Simulation summary

When Mg$_2$TlSn$_2$As$_5$ in C222, orthorhombic is calculated with r2SCAN+rVV10, the bulk modulus is 54 GPa.
We ran DFT-r2SCAN on Hf$_2$Mo$_3$C$_5$ in P6$_3$/mmc, hexagonal and found that its formation energy is -0.47 eV per atom.
When Sr2Ta2O7 in Cmcm is calculated with DFT-r2SCAN, the shear modulus is 77 GPa and the Young's modulus is 195 GPa.
We ran DFT-r2SCAN on SrBiO$_3$ in P2$_1$/c, monoclinic and found that its density is 7.39 g/cm³, its energy above competing phases is -3 meV/atom and its cohesive energy is 4.52 eV/atom.
We ran DFT-r2SCAN on Ti$_6$C$_5$F in P-3m1, trigonal and found that its magnetic moment is 0.00 μB per atom.
We ran DFT-PBEsol on a (10-14)-oriented Ta$_4$CN$_3$ surface in P6$_3$/mmc, hexagonal and found that its surface energy is 3.08 J/m².
When antimony phosphate (SbPO$_4$) in P2$_1$/m, monoclinic is calculated with r2SCAN+rVV10, the bulk modulus is 46 GPa. Experiment gives it a bulk modulus of 36 GPa (monoclinic layered, 300 K, high-pressure powder XRD).
When Pt$_{13}$Te$_{23}$ in P31m, trigonal is calculated with r2SCAN+rVV10, the bulk modulus is 67 GPa.
We ran DFT-r2SCAN on ordered Mg$_{0.5}$Zn$_{0.5}$Al$_2$O$_4$ in R-3m, rhombohedral and found that its formation energy is -3.08 eV per atom.
We ran DFT-r2SCAN on the (211) surface of ZrTaRu2 in P4/mmm and found that its surface energy is 2.17 J/m².
When a (211)-oriented TiPd$_{12}$ surface in Im-3, cubic is calculated with DFT-r2SCAN, the surface energy is 1.71 J/m².
When a (012)-oriented Ir$_8$Ge$_7$B surface in Pm, monoclinic (slab: large) is calculated with DFT-r2SCAN, the adsorption energy of H2O by r2SCAN is -0.32 eV, the adsorption energy of NH3 by r2SCAN is -1.07 eV and the adsorption energy of H2O less that of NH3 by r2SCAN is 0.76 eV.
When purple gold (AuAl$_2$) (NSP calculation) is calculated with DFT-r2SCAN, the formation energy is -0.48 eV per atom. Measurements on AuAl2 (Fm-3m) find a formation enthalpy of -30.2 kcal/mol (298 K).
We ran r2SCAN+rVV10 on Sn$_3$O$_2$I$_2$ in Pnma, orthorhombic and found that its magnetic moment is 0.00 μB per atom.
When a (001)-oriented Sc$_3$In$_3$Se$_4$S$_2$ surface in Cmcm, orthorhombic is calculated with r2SCAN+rVV10, the surface energy is 0.25 J/m².
We ran DFT-r2SCAN on Lu$_2$Co$_2$I in P6$_3$/mmc, hexagonal and found that its formation energy is -0.55 eV per atom.
When Na$_2$Si$_6$O$_{13}$ in P2$_1$, monoclinic is calculated with DFT-r2SCAN, the formation energy is -2.89 eV per atom.
When the (01-11) surface of Y4O5Te in P-3m1 is calculated with DFT-r2SCAN, the surface energy is 0.70 J/m².
We ran DFT-r2SCAN on Ba$_6$ZnSnON in P2, monoclinic and found that its magnetic moment is 0.00 μB per atom.
We ran r2SCAN+rVV10 on BaLaPdAu in Pmmn, orthorhombic and found that its formation energy is -0.75 eV per atom.
When CNS$_2$F$_5$ in P-1, triclinic is calculated with r2SCAN+rVV10, the formation energy is -1.07 eV per atom.
We ran DFT-r2SCAN on La2Th6PaS10 in C2/m and found that its density is 7.87 g/cm³, its energy above competing phases is 45 meV/atom, its cohesive energy is 6.28 eV/atom and its states at Fermi level is 0.62 per eV per atom.
When AcSe in Fm-3m, cubic is calculated with r2SCAN+rVV10, the magnetic moment is 0.00 μB per atom.
We ran DFT-r2SCAN on NaAlS$_2$ in I-42d, tetragonal and found that its magnetic moment is 0.00 μB per atom.